Simulation summary

Formula, Space group, System, Method, Result, lab value
SbTeI, R3m, -, HSE06, calculated band gap 1.23 eV, "SbTeI (phase not stated): optical gap 1.25 eV (along c, light polarised E parallel to c)"
BaCu₆P₂, P4/mmm, -, r2SCAN, share of sunlight that a flat surface absorbs 50 %; plasmonic quality −ε1/ε2 at 633 nm 0.00; reflectance at 633 nm 46 %; transmittance of daylight through a film 10 nm thick 36 %; contrast of the reflectance between polarisations at 633 nm 23 points; ratio of the second-greatest to the greatest of the three principal plasma energies 1, -
CsPbCl₃, R-3c, -, r²SCAN+rVV10, magnetic moment 0.00 μB per atom, -
MoSi2-type Ti2Pd, I4/mmm, -, linear response in PBEsol, electron-phonon coupling λ 0.29, -
Cu₂BeSiS₄, I-42m, -, r2SCAN, lattice thermal conductivity in its best direction at 300 K by the Boltzmann equation in r2SCAN 10.48 W/(m K); free path beyond which half of the heat is carried at 300 K by the Boltzmann equation in r2SCAN 125.9 nm; mean lattice thermal conductivity with one isotope of each element at 300 K by the Boltzmann equation in r2SCAN 10.15 W/(m K); share of the heat-carrying phonons' scattering that is by four-phonon collisions at 300 K by the Boltzmann equation in r2SCAN 11 %, -
BiMg₂GaTe₂, P6₃/mmc, -, rev-vdW-DF2, formation energy -0.37 eV per atom, -
SrMgSi, Pnma, "gap: HSE06, wavelength: 589, thickness: 500", r²SCAN with independent particles and HSE06's gap, electronic permittivity by independent particles 15.77, -
CsMgF3, P63/mmc, -, r2SCAN, magnetic moment 0.00 μB per atom, -
NaVO3, R-3, -, "PBEsol, of the electrons alone, at long wavelengths", refractive index 2.187; birefringence 0.639, "NaVO3 (β, metamunirite, Pnma): refractive index 1.78 (at 589 nm, least principal value)"
CsTlC₄O₄, Cm, -, DD-r²SCANH with spin-orbit coupling, calculated band gap 4.83 eV, -
ZnMn₂O₃, Imm2, -, r²SCAN+U, magnetic moment 0.00 μB per atom, -
LaRuGe, P4/nmm, -, PBEsol with the coupling to phonons, Sommerfeld coefficient γ 9.10 mJ/(mol K²), -
Zr₂HS₃Cl₃, Cm, -, G₀W₀@r²SCAN, least direct gap by G0W0 from r2SCAN 3.92 eV; excess of the least direct gap over the band gap by G0W0 from r2SCAN 0.09 eV, -
AgTeS, P213, -, anisotropic Eliashberg theory in PBEsol, superconducting temperature by anisotropic Eliashberg theory 5.5 K, -
antiperovskite Sr3SbN, Pm-3m, -, HSE06, calculated least direct gap 0.95 eV, "optical gap 1.15 eV (at an unstated temperature, by diffuse reflectance, on a powder)"
ordered K₂Se₀.₅S₀.₅, P4/mmm, gap: HSE06, "the Bethe-Salpeter equation (on r²SCAN's bands, from HSE06's gap)", photon energy of the first bright exciton (counted from HSE06's gap) 2.65 eV, -